First-principles data

PBE gives Ti4N4SO (Cm) an a of 5.966 Å, a cell parameter along the b axis of 10.67 Å, a unit-cell parameter c of 5.395 Å, a density of 2.859 g/cm3, a mean nearest-neighbor separation of 1.923 Å and a β (conventional cell) of 91.06 deg.

PBE gives a sheet of TiSe2 a lowest optical-branch frequency at the BZ center (negative for an imaginary mode) of 120.3 1/cm.

PET-OMat-S+D3(BJ) (machine-learned potential) predicts that AlGaIn₂Sb₄ (P4̄m2, tetragonal) has a lowest optical-branch frequency at the BZ center (negative for an imaginary mode) of 35.31 1/cm.

revPBE predicts that Co₄NbTi (F4̄3m, cubic) (remark: doubtful: the cell isn't fully relaxed) has a magnetic moment per atom of 0.3 Bohr magnetons per atom.

PBE predicts that cristobalite-type boron arsenate (+2% uniaxial strain along [110]) has a mean transverse strain ε_trans of -0.375 %.

PBE predicts that Be₂CaCS (P3m1, trigonal) (+1.2% biaxial strain in the (0001) plane) has a perpendicular strain ε⊥ along the (0001) normal of -0.480 %.

GFN1-xTB (tight binding) predicts that Mo₃WS₄Se₄ (Pm, monoclinic) (+2% biaxial strain in the (001) plane) (remark: doubtful: it relaxed to a cell whose proportions differ from the given one's by over 8%) has a calculated direct band gap of 0.743 eV.

rev-vdW-DF2 gives epsilon-tantalum(III) nitride (P6̄2m, hexagonal) (+1% biaxial strain in the (0001) plane) (remark: doubtful: the k-mesh, or the interpolation on it, may be too coarse) a density of states within about 0.2 eV of the Fermi energy of 0.095 states/eV per atom.

LDA gives Zr₂PbBaO₆ (Amm2, orthorhombic) an electron effective mass of 0.61 m_0.

LDA predicts that rock-salt KBr (Fm-3m) has an electron effective mass of 0.35 m_0. As measured, it has an electron mass of 0.7 m_e (polaron, cyclotron resonance).

WC predicts that Co₄YLaP₄ (C2/m, monoclinic) (spins alternating (110) planes) has a density of states within about 0.2 eV of the Fermi energy of 1.214 states/eV per atom and a largest on-site spin moment of 0.001 μB.

PET-MAD-S 1.6 (machine-learned potential) gives Nb₃Ta₄C₇ (R3̄m, rhombohedral) (+3% biaxial strain in the (0001) plane) an energy relative to the unstrained structure of 22.31 meV per atom and an average in-plane normal stress (+ tensile, − compressive) of 11.33 GPa.

PBE predicts that Ni₃Pt₂Fe₄Mn (Pm, monoclinic) (+0.5% uniaxial strain along [010]) has a density of states within about 0.2 eV of the Fermi energy of 0.699 states/eV per atom, an electron spin polarization in an energy window around EF of -42.73 %, a largest on-site spin moment of 3.367 μB, an energy relative to the unstrained structure of 0.158 meV per atom and a uniaxial stress (+ tensile, − compressive) of 1.050 GPa.

PBE gives Nb₂TaN₃ (R32, rhombohedral) (-3% biaxial strain in the (0001) plane) (remark: without LO-TO splitting) a highest optical phonon frequency at Γ of 607 1/cm.

WC predicts that PdAu3Sn2 (C2/m) has a density of states within about 0.4 eV of the Fermi energy of 0.392 states/eV per atom.

HSE03 gives SnSrTe₃ (P6₃/mmc, hexagonal) a calculated E_gap of 0.0 eV.

MACE-MPA-0 (machine-learned potential) predicts that MoWO₆ (P4mm, tetragonal) (at 4.5 GPa) has a V/N of 14 Å3/atom.

r2SCAN gives Nb2Mo2S3Se5 (P3m1) (remark: doubtful) a density of states within about 0.4 eV of the Fermi energy of 0.350 states/eV per atom.

PBE+D2 gives Mo₂S₂SeTe (P3m1, trigonal) (+2% uniaxial strain along [0001], other dimensions held) an energy relative to the unstrained structure of 1.456 meV per atom and a uniaxial stress (+ tensile, − compressive) of 1.057 GPa.

revTPSS gives Na₃BN₂ (P2₁/c, monoclinic) (+1.6% biaxial strain in the (100) plane, other dimensions held) a calculated E_gap of 1.7 eV.

PBEsol predicts that ZnCdSe₂ (Cm, monoclinic) (-2.4% biaxial strain in the (001) plane, other dimensions held) has a mean nearest-neighbor separation of 2.455 Å, a d_min(Se–first shell) of 2.401 Å and a distance from selenium to the furthest atom in its first coordination sphere of 2.602 Å.

PBE predicts that Al₃BP₃Sb (P3m1, trigonal) (on the lattice of Ga3BP3Sb) has a density of states within about 0.2 eV of the Fermi energy of 0.150 states/eV per atom.

HSE06 gives ZrCaNa₂O₄ (P1, triclinic) a calculated E_gap of 5.0 eV.

PBE+D3(BJ) gives Sb₂SSeTe (R3m, rhombohedral) (-0.75% biaxial strain in the (0001) plane) (remark: without LO-TO splitting) a highest optical phonon frequency at Γ of 234 1/cm.

PBEsol predicts that pseudobrookite iron(III) titanate has a V/N of 11 Å3/atom. As measured, Fe2TiO5 (Cmcm) has a volume of 11.32 Å³/atom (diffraction).

r2SCAN gives 10H-SiC (P3m1) (+2.4% uniaxial strain along [1-100]) an a of 3.130 Å, a unit-cell parameter c of 25.13 Å, a density of 3.168 g/cm3, a mean nearest-neighbor separation of 1.891 Å, a d_min(Si–first shell) of 1.889 Å and a distance from silicon to the furthest atom in its first coordination sphere of 1.913 Å. In experiments on unstrained SiC (10H, P3m1), a = 3.08, c = 25.18 Å. In experiments on unstrained SiC (6H, P63mc), the density is 3.22 g/cm³ (ceramic, hot pressed, 92% 6H with minor other polytypes, minimal porosity).

PET-MAD-S 1.6+D3(BJ) (machine-learned potential) predicts that Se (P3121) (remark: doubtful: it relaxed to a cell whose proportions differ from the given one's by over 8%) has a V/N of 28 Å3/atom. When it is measured, the volume is 27.26 Å³/atom (diffraction).

MACE-MPA-0 (machine-learned potential) gives HgZn2Te3 (P63mc) an enthalpy of formation of -0.4 eV atom⁻¹.

PBE+D3(BJ) predicts that AuScH₂F₂ (R3m, rhombohedral) has a V/N of 14 Å3/atom.

r2SCAN gives β-quartz GeO2 (P6222) a V/N of 16 Å3/atom. When GeO2 (P42/mnm) is measured, the volume is 9.23 Å³/atom (diffraction).

PBEsol predicts that SnSi₂Ge₃ (Cc, monoclinic) (+1.5% biaxial strain in the (001) plane, other dimensions held) (remark: doubtful: the gap is so narrow that the bands may be crossed or inverted) has a calculated direct band gap of 0.144 eV.

PBEsol predicts that PtIrGeSi (Pm) has a density of states within about 0.2 eV of the Fermi energy of 0.155 states/eV per atom.